First-principles data

formula  space group  case  method  result  measured
Cd1 Pb1 S2  R-3m, no. 166  -  GGA-PBEsol  elastic constant C33 100.8 GPa; elastic constant C44 32.77 GPa; Poisson's ratio (Hill average) 0.329; longitudinal speed of sound in a polycrystal 3.919 km/s; transverse speed of sound in a polycrystal 1.978 km/s; elastic Debye temperature 233.7 K  -
GaAl3As3P  R3m  -  r2SCAN meta-GGA  elastic constant C33 160.0 GPa; elastic constant C44 41.72 GPa; Poisson's ratio (Hill average) 0.251; Vickers hardness (empirical estimate) 7.119 GPa; longitudinal speed of sound in a polycrystal 6.111 km/s; transverse speed of sound in a polycrystal 3.524 km/s  -
Cd1 Li1 O4 P1  I-4, no. 82  -  GGA-PBE  elastic constant C33 72.69 GPa; elastic constant C44 27.40 GPa; Poisson's ratio (Hill average) 0.336; longitudinal speed of sound in a polycrystal 4.833 km/s; transverse speed of sound in a polycrystal 2.402 km/s; elastic Debye temperature 334.8 K  -
Mo1 S1 Se1  P6<sub>3</sub>mc, no. 186  -  PBE+D3(BJ)  elastic constant C33 68.02 GPa; elastic constant C44 22.41 GPa; Poisson's ratio (Hill average) 0.204  -
MgZnSe2  R-3m  -  GGA-PBEsol  elastic constant C33 133.0 GPa; elastic constant C44 33.47 GPa  -
HfTiO4  P-3m1  -  PBE+D3(BJ)  elastic constant C33 36.21 GPa; elastic constant C44 4.09 GPa; Poisson's ratio (Hill average) 0.264  -
WZ InP  -  -  PW91  elastic constant C33 120.1 GPa; elastic constant C44 26.19 GPa; Poisson's ratio (Hill average) 0.281; Vickers hardness (empirical estimate) 4.684 GPa; longitudinal speed of sound in a polycrystal 4.746 km/s; transverse speed of sound in a polycrystal 2.619 km/s  InP (F-43m): Poisson's ratio 0.36, Knoop hardness 5.4 GPa, transverse speed of sound 3.1 km/s; InP (zincblende, F-43m): longitudinal speed of sound 5.13 km/s (300 K)
moissanite-6H (SiC)  -  -  GGA-PBE  elastic constant C33 532.0 GPa; elastic constant C44 159.8 GPa  C33 553 GPa (6H), C44 163 GPa (6-layer polytype, single crystal, 300 K)
C1 Tl1 Zr2  P6<sub>3</sub>/mmc, no. 194  at the lattice parameters of Zr<sub>2</sub>CSn  GGA-PBEsol  elastic constant C33 263.1 GPa; elastic constant C44 79.12 GPa; Poisson's ratio (Hill average) 0.248; longitudinal speed of sound in a polycrystal 5.318 km/s; transverse speed of sound in a polycrystal 3.079 km/s; elastic Debye temperature 391.2 K  -
In2AlP3  I-4m2  on the lattice of In2AlAs3  GGA-PBEsol  elastic constant C33 74.21 GPa; elastic constant C44 42.21 GPa; Poisson's ratio (Hill average) 0.186; longitudinal speed of sound in a polycrystal 4.904 km/s; transverse speed of sound in a polycrystal 3.046 km/s; elastic Debye temperature 336.1 K  -
KNaLi2Se2  P4mm  -  GGA-PBE  elastic constant C33 25.77 GPa; elastic constant C44 12.68 GPa; Poisson's ratio (Hill average) 0.261; longitudinal speed of sound in a polycrystal 3.859 km/s; transverse speed of sound in a polycrystal 2.194 km/s; elastic Debye temperature 255.4 K  -
ordered Sc<sub>0.5</sub>Ga<sub>0.5</sub>N  P3m1, no. 156  at the lattice parameters of InGaN<sub>2</sub>  GGA-PBE  elastic constant C33 199.3 GPa; elastic constant C44 46.16 GPa; Poisson's ratio (Hill average) 0.286; longitudinal speed of sound in a polycrystal 6.815 km/s; transverse speed of sound in a polycrystal 3.728 km/s; elastic Debye temperature 514.7 K  -
Cu2 S4 Ti1 Zn1  I-42m, no. 121  -  GGA-PBEsol  elastic constant C33 105.0 GPa; elastic constant C44 23.28 GPa  -
ordered In<sub>0.5</sub>Ga<sub>0.5</sub>P  P3m1, no. 156  -  GGA-PBE  elastic constant C33 146.2 GPa; elastic constant C44 31.61 GPa; Poisson's ratio (Hill average) 0.257; Vickers hardness (empirical estimate) 5.722 GPa; longitudinal speed of sound in a polycrystal 5.168 km/s; transverse speed of sound in a polycrystal 2.957 km/s  -
ordered W<sub>0.5</sub>Mo<sub>0.5</sub>N  R3, no. 146  -  GGA-PBEsol  elastic constant C33 823.2 GPa; elastic constant C44 304.4 GPa  -
B1 In2 P3  P3m1, no. 156  -  GGA-PBEsol  elastic constant C33 194.8 GPa; elastic constant C44 33.67 GPa  -
Cd3 S2 Se1  P3m1, no. 156  pressurized to 3 GPa  vdW-DF  elastic constant C33 90.29 GPa; elastic constant C44 8.29 GPa; Poisson's ratio (Hill average) 0.418; longitudinal speed of sound in a polycrystal 3.950 km/s; transverse speed of sound in a polycrystal 1.480 km/s; elastic Debye temperature 167.1 K  -
WPb2  P6222  -  GGA-PBE  elastic constant C33 180.8 GPa; elastic constant C44 31.83 GPa; Poisson's ratio (Hill average) 0.352; longitudinal speed of sound in a polycrystal 3.020 km/s; transverse speed of sound in a polycrystal 1.444 km/s; elastic Debye temperature 170.5 K  -
trigonal Se  -  -  PBE+D3(BJ)  elastic constant C33 101.1 GPa; elastic constant C44 39.08 GPa  C33 74.1 GPa, C44 18.3 GPa (at room temperature, on a single crystal)
WO2  P42/mnm  on the lattice of SnO2  GGA-PBE  elastic constant C33 162.2 GPa; elastic constant C44 89.99 GPa; Poisson's ratio (Hill average) 0.334; longitudinal speed of sound in a polycrystal 5.138 km/s; transverse speed of sound in a polycrystal 2.563 km/s; elastic Debye temperature 368.2 K  -
Al1 Nb1 O4  I-4m2, no. 119  at the lattice parameters of ScNbO<sub>4</sub>  GGA-PBEsol  elastic constant C33 155.1 GPa; elastic constant C44 61.43 GPa; Poisson's ratio (Hill average) 0.265; longitudinal speed of sound in a polycrystal 6.810 km/s; transverse speed of sound in a polycrystal 3.853 km/s; elastic Debye temperature 542.0 K  -
SiGe  P3m1  -  GGA-PBE  elastic constant C33 162.7 GPa; elastic constant C44 49.78 GPa  -
MgCdSSe  R3m  -  GGA-PBEsol  elastic constant C33 123.5 GPa; elastic constant C44 37.96 GPa  -
Pb1 Se4 W1  I4<sub>1</sub>/a, no. 88  -  GGA-PBEsol  elastic constant C33 35.21 GPa; elastic constant C44 6.26 GPa; Poisson's ratio (Hill average) 0.390; longitudinal speed of sound in a polycrystal 2.598 km/s; transverse speed of sound in a polycrystal 1.102 km/s; elastic Debye temperature 122.4 K  -
I1 K1  P6<sub>3</sub>/mmc, no. 194  pressurized to 1 GPa  PBE+D4  elastic constant C33 28.33 GPa; elastic constant C44 12.56 GPa  -
ordered AlAs<sub>0.5</sub>Sb<sub>0.5</sub>  P-4m2, no. 115  at the lattice parameters of Ga<sub>2</sub>AsSb  PBEsol+D3(BJ)+SOC  elastic constant C33 99.05 GPa; elastic constant C44 43.33 GPa; Poisson's ratio (Hill average) 0.295; longitudinal speed of sound in a polycrystal 5.232 km/s; transverse speed of sound in a polycrystal 2.821 km/s; elastic Debye temperature 321.7 K  -
Al2 Ga1 In1 O6  R3, no. 146  -  GGA-PBEsol  elastic constant C33 321.1 GPa; elastic constant C44 98.31 GPa; Poisson's ratio (Hill average) 0.275; longitudinal speed of sound in a polycrystal 7.834 km/s; transverse speed of sound in a polycrystal 4.363 km/s; elastic Debye temperature 678.0 K  -
Ga3 P1 Sb2  I-4m2, no. 119  -  r²SCAN+D3(BJ)-ATM  elastic constant C33 102.8 GPa; elastic constant C44 49.69 GPa  -
C2 Si1 Ti1  P6<sub>3</sub>mc, no. 186  -  GGA-PBEsol  elastic constant C33 366.0 GPa; elastic constant C44 33.90 GPa; Poisson's ratio (Hill average) 0.331; longitudinal speed of sound in a polycrystal 8.903 km/s; transverse speed of sound in a polycrystal 4.475 km/s; elastic Debye temperature 660.4 K  -
rutile HfO<sub>2</sub>  P4<sub>2</sub>/mnm, no. 136  -  r2SCAN meta-GGA  elastic constant C33 507.6 GPa; elastic constant C44 113.3 GPa; Poisson's ratio (Hill average) 0.295  HfO2 (phase not stated): Poisson's ratio 0.2
CuAu-ordered GaP<sub>0.5</sub>As<sub>0.5</sub>  -  -  GGA-PBEsol  elastic constant C33 121.7 GPa; elastic constant C44 60.55 GPa; Poisson's ratio (Hill average) 0.242; Vickers hardness (empirical estimate) 7.241 GPa; longitudinal speed of sound in a polycrystal 5.431 km/s; transverse speed of sound in a polycrystal 3.170 km/s  -
Hf2 N2 Te1  P-3m1, no. 164  -  r2SCAN meta-GGA  elastic constant C33 251.8 GPa; elastic constant C44 84.11 GPa; Poisson's ratio (Hill average) 0.281; longitudinal speed of sound in a polycrystal 4.960 km/s; transverse speed of sound in a polycrystal 2.739 km/s; elastic Debye temperature 358.8 K  -